Formula  Space group  Functional  Result  lab value
EuH2S2  P21/m  r2SCAN+rVV10  computed smallest valence-to-conduction band separation at the same k-point 0.52 eV  -
TiCu4  I4/m  DFT-PBE  theoretical density 7.86 g/cm3; signed distance to the hull of all other phases (positive above) 6 meV per atom; E_coh per atom 3.96 eV per atom; Fermi-level density of states 0.46 per eV per atom  -
BaPa2O6  Fm-3m  DFT-r2SCAN  cell volume per atom 18 Å³ per atom  -
Co2TeSeBr2  Pmm2  r2SCAN+rVV10  magnetic moment per atom 0.0 μB per atom  -
RbScS2  R-3m  derived from G0W0 with the Bethe-Salpeter equation (from r2SCAN)  computed optical bandgap mismatch relative to a target of 4.4 eV 1.38 eV  -
Hf2Ni2Al  P4/mbm  DFT-r2SCAN  theoretical density 10.54 g/cm3; signed distance to the hull of all other phases (positive above) 17 meV per atom; E_coh per atom 5.71 eV per atom; Fermi-level density of states 0.58 per eV per atom  -
SrTiGeO5  C2/c  DFT-PBE  cell volume per atom 13 Å³ per atom  SrTiGeO5 (P21/c): volume = 12.75 Å³/atom (diffraction)
AgCrF5  P2/m  r2SCAN+U  cell volume per atom 14 Å³ per atom  -
Y(OH)F2·H2O  P2_1/c  DD-r2SCANH with spin-orbit coupling  computed energy gap 10.1 eV  -
TlAgTe  R-3m  r2SCAN+rVV10  cell volume per atom 29 Å³ per atom  TlAgTe (Pnma): volume = 27.44 Å³/atom (diffraction)
BiMnO3  C2/c  r2SCAN+U fit to orders, Monte Carlo  Curie temperature TC by total-energy mapping 273 K  Curie temperature = 100 K (roughly, by magnetometry, on a single crystal)
LaAgAu  Pnma  DFT-r2SCAN  bulk modulus B 73 GPa  -
Mn2TiO4  R3m  r2SCAN+U  formation energy per atom -2.5 eV per atom  Mn2TiO4 (phase not stated): formation enthalpy = -1750 kJ/mol (298 K)
LaCo3B2  P6/mmm  DFT-r2SCAN  bulk modulus B 191 GPa  -
kesterite Cu2ZnSnSe4  -  r2SCAN+rVV10  formation energy per atom -0.5 eV per atom  formation enthalpy = -391.91 kJ/mol (298 K, calorimetry from elements)
MnPa2O6  Immm  r2SCAN+U  signed distance to the hull of all other phases (positive above) -52 meV per atom  -
CsZnInF6  Imma  DFT-PBE  theoretical density 4.33 g/cm3; signed distance to the hull of all other phases (positive above) -31 meV per atom; E_coh per atom 3.78 eV per atom  -
Ba2CuTeO6  C2/m  DFT-r2SCAN  theoretical density 6.57 g/cm3; signed distance to the hull of all other phases (positive above) -20 meV per atom; E_coh per atom 4.73 eV per atom  -
Ti4O5  I4/m  r2SCAN+U  current spin polarization along the optimal direction 0.0 %; maximal altermagnetic spin-splitting energy 0.00 eV; average altermagnetic spin splitting 0.000 eV; altermagnetic (AM) stabilisation energy ΔE = min(E_non-AM) − min(EAM) -167.0 meV per magnetic atom  -
NaAuO  I4/mmm  DFT-PBE  magnetic moment per atom 0.0 μB per atom  -
ordered Cs0.5Na0.5  F-43m  DFT-PBE  computed energy gap 0.4 eV  -
FeZrOF5  Pmc2_1  DFT-PBE  theoretical density 3.84 g/cm3; signed distance to the hull of all other phases (positive above) 65 meV per atom; E_coh per atom 5.39 eV per atom  -
3R-Ta2CS2  R-3m  r2SCAN+D3  formation energy per atom -1.0 eV per atom  -
TlPd2Se3  P-3m1  DFT-r2SCAN  theoretical density 7.66 g/cm3; signed distance to the hull of all other phases (positive above) -47 meV per atom; E_coh per atom 3.43 eV per atom  -
Ag3Au5S4  P1  DFT-HSE06  computed smallest valence-to-conduction band separation at the same k-point 1.95 eV  -
C4OS5  P2_1  r2SCAN+D4  theoretical density 1.99 g/cm3; signed distance to the hull of all other phases (positive above) 301 meV per atom  -
BaMgBiF  P4/nmm  DFT-HSE06  computed energy gap 1.5 eV  band gap = 0.9 eV (LaOAgS-type (1111) tetragonal, powder, diffuse reflectance)
ceria (CeO2)  Fm-3m  DFT-PBE  formation energy per atom -3.4 eV per atom  formation enthalpy = -3.7612 eV/atom (298 K)
MgCr2S4  Fd-3m  r2SCAN+rVV10  largest site-resolved magnetic moment 2.79 Bohr magnetons; spontaneous magnetization 0.54 T  -
MnCr2O6  P-1  r2SCAN+U  cell volume per atom 10 Å³ per atom  -
LaAcUO6  P3m1  DFT-r2SCAN  theoretical density 8.63 g/cm3; signed distance to the hull of all other phases (positive above) 3 meV per atom; E_coh per atom 6.97 eV per atom  -
LiYB4  Cmmm  DFT-PBE  theoretical density 3.79 g/cm3; signed distance to the hull of all other phases (positive above) 93 meV per atom; E_coh per atom 5.54 eV per atom; Fermi-level density of states 0.31 per eV per atom  -